First-principles data

[HSE06] Na2LiNi3O6 (space group P-1), -1.5% biaxial strain in the (010) plane: largest local spin magnetic moment μ_spin = 0.878 μB
[PET-OMat-S (machine-learned potential)] hexagonal ZrP (space group P6_3/mmc, hexagonal): lowest zone-center optical phonon frequency (negative if imaginary) = 99.77 cm^-1
[rSCAN] CoPS4, nanosheet: conduction band minimum below the vacuum level = 4.9 eV
[LDA] LaCoO3 (lanthanum cobalt oxide) (space group Imma, orthorhombic): net magnetic moment μ = 0.0 μB/atom [experimental value: LaCoO3 (phase not stated): saturation moment per atom = 0.14 μB (film, 10 K, epitaxially strained on LSAT(111))]
[PBEsol] ordered Na0.5Li0.5NbO3 (space group R3, rhombohedral), ε_biax = +3% in the (11-20) plane: mean atomic volume = 12 Å³ per atom
[PBE+D3(BJ)] Hf2P3I3 (space group Pm): lattice constant a = 7.854 Å, b-axis lattice constant = 3.657 Å, c lattice constant = 8.805 Å, density = 5.945 g/cm3, mean nearest-neighbor separation = 2.546 Å, interaxial angle β in the conventional cell = 113.4 degrees
[PBE] ordered OsGe0.25Si0.75 (space group R3, rhombohedral), ε_biax = +3% in the (11-20) plane: calculated bandgap energy = 0.2 eV
[PBE] intermetallic Ca3Hg2 (space group P4/mbm, tetragonal), ε_biax = -0.75% in the (110) plane: lattice constant a = 8.544 Å, c lattice constant = 4.199 Å, density = 5.649 g/cm3, mean nearest-neighbor separation = 3.239 Å, shortest Hg–neighbor distance in the first coordination shell = 3.213 Å, longest Hg bond length in the first coordination shell = 3.427 Å [experimental value: unstrained Ca3Hg2 (U3Si2 type, P4/mbm): a = 8.476, c = 4.197 Å]
[PET-OMAD-S (machine-learned potential)] rocksalt PbSe (space group Fm-3m, cubic), ε_biax = +1% in the (111) plane: lowest zone-center optical phonon frequency (negative if imaginary) = 43.79 cm^-1
[PBEsol] LaScAl2O6 (lanthanum scandium aluminum oxide) (space group Imm2, orthorhombic): calculated bandgap energy = 3.7 eV
[PBEsol] Li3SeS2 (space group P4/mmm, tetragonal), under 20 GPa: calculated bandgap energy = 0.0 eV
[SCAN] CaCeCo2O6 (calcium cerium cobalt oxide) (space group R32, rhombohedral), under 2 GPa: calculated smallest valence-to-conduction band gap at the same k-point = 1.244 eV
[TPSS] ordered Sn0.25Si0.75 (space group P3m1, trigonal), lattice parameters set to GeSi3 values: density of electronic states g(E) within roughly 0.2 eV on either side of the Fermi level = 0.094 states/eV per atom
[PET-OMAD-S+D3(BJ) (machine-learned potential)] ordered W0.75Mo0.25S0.5Se1.5 (space group P3m1, trigonal), -1% uniaxial deformation along [1-100]: E(ε) − E(0) = 1.213 meV per atom, tension-positive uniaxial stress = -2.116 GPa
[r2SCAN] phenacite-type Ge3N4: lowest zone-center optical phonon frequency (negative if imaginary) = 112.6 cm^-1
[PBEsol] Li3NbS4 (lithium niobium sulfide) (space group P-43m, cubic), lattice parameters set to Li3CrS4 values: mean nearest-neighbor separation = 2.337 Å, avg. NN distance at the Nb site (4 neighbors) = 2.265 Å
[PET-OMAD-S (machine-learned potential)] Sn2SbAuS5 (space group P3m1, trigonal) (remark: without LO-TO splitting): highest Γ-point phonon frequency = 287 cm^-1
[PBEsol] NaLi2Bi3S6 (sodium lithium bismuth sulfide) (space group C2/m, monoclinic), ε_biax = +3% in the (010) plane: mean atomic volume = 23 Å³ per atom
[LAK] WHf3Si4 (tungsten hafnium silicide) (space group Pmm2, orthorhombic): density of electronic states g(E) within roughly 0.2 eV on either side of the Fermi level = 0.431 states/eV per atom
[Vashishta (force field)] InP (indium phosphide): G_H = 30.30 GPa, modulus of elasticity (Hill average) = 79.76 GPa, elastic constant C11 = 102.2 GPa, elastic constant C12 = 57.35 GPa, elastic constant C44 = 37.07 GPa, Poisson's ratio from the Hill-averaged bulk and shear moduli = 0.316 [experimental value: shear modulus = 33 GPa, Young's modulus = 93.8 GPa (zincblende, isotropic polycrystal average), C11 = 101.1 GPa (zincblende, 300 K), C12 = 57.6 GPa (cubic ZnS structure), C44 = 46 GPa, Poisson's ratio = 0.369 (zincblende, 300 K, stress and strain within {111} plane; derived from measured elastic constants, ultrasonic wave velocity)]
[r2SCAN] Pb2ZrSnO6 (space group P4/mmm): electron effective mass = 0.30 m₀
[PBE] Ag2LiCl2Br (space group P3m1, trigonal), ε_biax = +3% in the (0001) plane (remark: doubtful): m_h* (harmonic average over directions) = 0.913 m₀
[PBEsol] fluorite-type NiSi2: bulk modulus = 158 GPa
[r2SCAN+rVV10] SnPtS3Se (space group P3m1, trigonal): calculated smallest valence-to-conduction band gap at the same k-point = 1.652 eV
[PBEsol] NaBiS2 (space group R-3m), -0.8% biaxial strain in the (0001) plane: mean atomic volume = 23 Å³ per atom
[PBEsol] NaMgF3 (space group Pnma): mean atomic volume = 11 Å³ per atom [experimental value: volume = 11.21 Å³/atom (200 K, diffraction)]
[r2SCAN] HfTaGeO6 (space group Imm2, orthorhombic): density of electronic states g(E) within roughly 0.2 eV on either side of the Fermi level = 0.092 states/eV per atom
[PBEsol] Bi2S3 (bismuth sulfide), nanosheet: conduction band minimum below the vacuum level = 4.5 eV
[PBEsol] ordered Sn0.5Si0.125Ge0.375N (space group P1, triclinic): electron effective mass = 0.49 m₀
[PBE] Y4Co9Si5 (space group R-3m): net magnetic moment μ = 0.0 μB/atom
[r2SCAN] CdP2 (cadmium phosphide) (space group I4_122, tetragonal): lattice constant a = 7.750 Å, c lattice constant = 4.480 Å, density = 4.303 g/cm3, mean nearest-neighbor separation = 2.344 Å, shortest Cd–neighbor distance in the first coordination shell = 2.634 Å, longest Cd bond length in the first coordination shell = 2.634 Å [experimental value: a = 7.683, c = 4.46 Å (X-ray diffraction); CdP2 (α, Pna21): density = 4.19 g/cm³ (single crystal, directly measured density)]
[PBEsol+D3(BJ)] Li2ZnGeO4 (space group C2/m): mean atomic volume = 9 Å³ per atom